DFT results

Task: estimate the r²SCAN result for orthorhombic Pb2CdS3 (Immm).
Answer: lattice constant a 4.054 Å, cell length b 5.894 Å, lattice constant c 12.32 Å, density ρ 7.029 g/cm³ and mean distance to the closest neighbouring atom 2.803 Å

Task: estimate the rigid-ion Morse (force field) result for Mg3ZnSn2O8 (R-3m) (remark: without LO-TO splitting).
Answer: highest phonon wavenumber at q = 0 (without LO–TO splitting) 833 1/cm

Task: estimate the GGA-PBEsol result for SrSnF6 (P312).
Answer: formation energy -3.07 eV atom⁻¹

Task: estimate the GGA-PBEsol result for MgAg2SnS4 (I-42m) (remark: without LO-TO splitting).
Answer: highest phonon wavenumber at q = 0 (without LO–TO splitting) 335 1/cm

Task: estimate the LDA result for trigonal Hf2N2S (P-3m1).
Answer: formation energy -2.08 eV atom⁻¹

Task: estimate the r²SCAN result for Cd3HgS2Te2 (P3m1).
Answer: softest optical mode frequency at q = 0 (negative if unstable) 18.82 1/cm

Q: What does GGA-PBEsol give for monoclinic Ca3SnPb2Te6 (C2/m)?
A: The incompressibility is 43 GPa.

Q: What does GGA-PBEsol give for Al3GaO6 (Pc) (+2% uniaxial strain along [010], other dimensions held)?
A: The static dielectric constant κ is 13.9.

Q: What does GGA-PBEsol give for monoclinic CsKLi2ZrSe4 (P2) (-2% [100] uniaxial strain)?
A: The static dielectric constant κ is 11.2.

Q: What does GGA-PBEsol give for Bi3SbO2Te4 (Cm)?
A: The calculated smallest valence-to-conduction band gap at the same k-point is 0.744 eV.

Task: estimate the r²SCAN result for tetragonal ZnMoO4 (I4_1/a) (at p = 8 GPa) (remark: without LO-TO splitting).
Answer: highest phonon wavenumber at q = 0 (without LO–TO splitting) 877 1/cm
Measurements on ZnMoO4 (P2/c) at ambient pressure find a highest zone-centre phonon of 878 cm⁻¹ (powder, FT-Raman).

Task: estimate the r²SCAN result for MgZnTe2 (Pmc21).
Answer: softest optical mode frequency at q = 0 (negative if unstable) 39.73 1/cm, ε_∞ (isotropic average) 6.168 and directionally averaged long-wavelength refractive index 2.483

Q: What does LDA+U give for SrCoO6Br (P312)?
A: The static dielectric constant κ is 9.6.

Task: estimate the r²SCAN result for monoclinic BeZn2CdSeTe3 (Pm) (at p = 4 GPa).
Answer: maximum first-shell bond length around beryllium 2.443 Å and volume change -6.446 %

Q: What does GGA-PBEsol give for tetragonal MgZn4Te5 (I-4m2)?
A: The Debye temperature Θ_D from the average sound velocity is 212.0 K.

Q: What does SevenNet-l3i5 (machine-learned potential) give for trigonal CsLiZnTe2 (P3m1)?
A: The softest optical mode frequency at q = 0 (negative if unstable) is 38.91 1/cm.

Task: estimate the r²SCAN result for rhombohedral Ga4AlPSb4 (R3m).
Answer: density of states N(E) averaged over approximately E_F ± 0.2 eV 0.030 states/eV per atom

Task: estimate the r²SCAN result for tetragonal Sc2Ag3 (I4/mmm) (at p = 7.5 GPa).
Answer: volume per atom 17.9 Å^3/atom

Task: estimate the GGA-PBEsol result for CaSiPAs (I212121).
Answer: softest optical mode frequency at q = 0 (negative if unstable) 60.29 1/cm

Q: What does r²SCAN give for CaO (at p = 12 GPa) (remark: without LO-TO splitting)?
A: The highest phonon wavenumber at q = 0 (without LO–TO splitting) is 345 1/cm.
In the lab, CaO (Fm-3m) at ambient pressure shows a highest zone-centre phonon of 295 cm⁻¹ (infrared dielectric response).

Q: What does HSE give for tetragonal KNbO3 (P4mm) (remark: without LO-TO splitting)?
A: The highest phonon wavenumber at q = 0 (without LO–TO splitting) is 663 1/cm.
When KNbO3 (orthorhombic perovskite, Amm2) is measured, the highest zone-centre phonon is 600 cm⁻¹ (ceramic, 300 K, Raman).

Task: estimate the PET-MAD-S 1.6 (machine-learned potential) result for rhombohedral SrCa3Ag6Ga2 (R3m).
Answer: formation energy -0.30 eV atom⁻¹

Q: What does r²SCAN give for tetragonal Fe2CoGe (P4/mmm) (remark: doubtful)?
A: The softest optical mode frequency at q = 0 (negative if unstable) is 163.3 1/cm.

Q: What does PET-OMAD-S+D3(BJ) (machine-learned potential) give for cubic RbMgCl3 (Pm-3m) ((110)-plane biaxial strain: +0.5%)?
A: The strain energy E_s is 0.282 meV atom⁻¹ and the mean biaxial stress (tension positive) is 0.376 GPa.